Benchmark for Tl2Re3Se6 (C2/c)

Volume
- calculated, r2SCAN: 24.64 Å³/atom
- calculated, r2SCAN+rVV10: 23.9 Å³/atom
- calculated, r2SCANh: 24.53 Å³/atom
- experiment: 23.44 Å³/atom (diffraction)